Computed values

Calculations on SrTl in Pm-3m (+1.2% (001) biaxial strain) with DFT (PBE) yield a density of states within about 0.2 eV of the Fermi level of 0.574 states/eV per atom, a mean Fermi velocity of 7.728 10⁵ m/s, an energy relative to the unstrained cell of 1.810 meV/atom and a mean in-plane stress, positive in tension of 0.578 GPa.
Calculations on BaFCl in P4/nmm ((100) in-plane biaxial strain of -1.5%, no out-of-plane cell relaxation) with DFT (PBEsol) (remark: doubtful) yield an energy relative to the unstrained cell of 4.371 meV/atom.
Calculations on Cd₄SSeTe₂ in No. 10 with PET-MAD-S 1.6 (machine-learned potential) yield a volume of 24.8 Å³/atom.
With DFT (PBEsol), we obtain for InAlO<sub>3</sub> in R3m (remark: without LO-TO splitting) a highest zone-center phonon of 648 cm-1.
Calculations on Li<sub>8</sub>CoO<sub>6</sub> in P6<sub>3</sub>cm with DFT (PBE) yield a formation energy of -1.72 eV/atom.
With rev-vdW-DF2, we obtain for Ge<sub>2</sub>BiSb<sub>3</sub>Te<sub>8</sub> in Pm (+1% (001) biaxial strain) a longest distance from Ge to its first shell of neighbours of 2.889 Å and a strain normal to the (001) plane of -1.083 %.
Calculations on Pb<sub>3</sub>SO<sub>6</sub> in Cmcm with r2SCAN meta-GGA yield an electron effective mass of 0.79 m_e.
With MACE-MPA-0 (machine-learned potential), we obtain for silver(I) nitrate in R-3c a lowest optical phonon at the zone centre (negative if imaginary) of 54.26 cm⁻¹.
With rev-vdW-DF2, we obtain for cadmium(II) chloride in R-3m (same cell size and shape as CdBr<sub>2</sub>) a computed band gap of 3.09 eV. Measurements on unstrained CdCl2 (R-3m) find a band gap of 6.4 eV (single crystal, near-normal-incidence reflectance).
With PET-OMAD-S+D3(BJ) (machine-learned potential), we obtain for Al4SbAs2P in P-42m a volume of 23.0 Å³/atom.
Calculations on ScAl<sub>5</sub>N<sub>6</sub> in R32 with LAK yield a computed band gap of 3.52 eV.
With DFT (PBE), we obtain for Cu<sub>4</sub>AlGa<sub>3</sub>O<sub>8</sub> in P-3m1 (+1.2% (0001) biaxial strain) an energy relative to the unstrained cell of 2.396 meV/atom and a mean in-plane stress, positive in tension of 3.135 GPa.
Calculations on a two-dimensional crystal of CdZnCl<sub>4</sub> with MACE-MPA-0 (machine-learned potential) (remark: without LO-TO splitting) yield a highest zone-center phonon of 233 cm-1.
With DFT (PBEsol), we obtain for Hf2PdCoSi4 in Pm (at 3 GPa) a density of states within about 0.2 eV of the Fermi level of 0.542 states/eV per atom.
With DFT (PBEsol), we obtain for Mg3Zr2O7 in Cmc21 (remark: doubtful) a hole mass (harmonic mean over directions) of 2.708 m_e.
Calculations on MnRu<sub>2</sub>Co in Imm2 with r2SCAN meta-GGA yield a density of states within about 0.2 eV of the Fermi level of 0.932 states/eV per atom, a mean Fermi velocity of 3.001 10⁵ m/s, a spin polarisation near the Fermi level of -7.06 % and a largest spin moment on one atom of 3.215 μB.
Calculations on B20 manganese monosilicide in P2<sub>1</sub>3 with WC yield a magnetic moment of 0.46 μB/atom. In the lab, it shows a saturation moment per atom of 0.2 μB (magnetization measurement).
With PBE+D3, we obtain for copper(I) aluminate in R-3m (remark: doubtful: it includes the strain energy of another functional's geometry) a formation energy of -1.85 eV/atom.
With optB88-vdW, we obtain for Ag3Cu2NiSn2 in Amm2 a formation energy of 0.12 eV/atom.
With DFT (PBEsol), we obtain for CaCH2O3Cl in C2/m (-1% biaxial strain in the (001) plane) a computed band gap of 3.45 eV.
With HSE06@PBE, we obtain for BSbO4 in I41/amd a computed smallest direct gap of 3.457 eV.
With DFT-LDA, we obtain for InGaS<sub>2</sub> in P-3m1 (same cell size and shape as InGaSe<sub>2</sub>) a computed band gap of 0.32 eV.
Calculations on WMo in Cmmm (+0.8% uniaxial strain along [001]) with PET-OMat-S (machine-learned potential) yield a volume of 16.0 Å³/atom.
With HSEsol, we obtain for MnMoN<sub>2</sub> in P-6m2 ((11-20) in-plane biaxial strain of +2%, no out-of-plane cell relaxation) a largest spin moment on one atom of 3.866 μB.
Calculations on Sn<sub>2</sub>Ge<sub>2</sub>SeTe<sub>3</sub> in Cm (uniaxially strained by +0.75% along [001]) with DFT (PBE) yield an energy relative to the unstrained cell of 0.137 meV/atom and a uniaxial stress, positive in tension of 0.209 GPa.
Calculations on Hf<sub>2</sub>Ag in I4/mmm (at a pressure of 1.5 GPa) with DFT (PBEsol) yield a lattice constant a of 3.166 Å, a lattice constant c of 11.73 Å, a density of 13.13 g/cm³, a mean distance to the nearest neighbour of 2.954 Å, a shortest distance from Ag to its first shell of neighbours of 2.954 Å and a longest distance from Ag to its first shell of neighbours of 3.166 Å.
With DFT (PBE), we obtain for MgIn<sub>2</sub>GeO<sub>6</sub> in P-6m2 a formation energy of -1.73 eV/atom.
Calculations on Cu<sub>5</sub>S<sub>2</sub>Se<sub>2</sub>Te in R3m with DFT (PBE) yield a density of states within about 0.2 eV of the Fermi level of 0.841 states/eV per atom.
With DFT (PBEsol), we obtain for a two-dimensional crystal of MoReTe<sub>4</sub> (uniaxial Δa/a<sub>0</sub> = +0.8%, with a the shortest lattice vector) a density of states within about 0.2 eV of the Fermi level of 0.359 states/eV per atom, an energy relative to the unstrained cell of 0.520 meV/atom and a uniaxial stress, positive in tension of 0.705 N/m.
Calculations on TiCrAlC in P-6m2 (P3m1-ordered, unlike-pair fraction 0%) with r2SCAN meta-GGA yield a density of states within about 0.4 eV of the Fermi level of 0.524 states/eV per atom.
Calculations on GeSi2N4 in Pm (-3% uniaxial strain along [001], other dimensions held) with DFT (PBE) yield an electron effective mass of 0.43 m_e.
Calculations on ZrTi<sub>3</sub>Re<sub>8</sub> in P3m1 with r2SCAN meta-GGA yield a density of states within about 0.4 eV of the Fermi level of 0.991 states/eV per atom.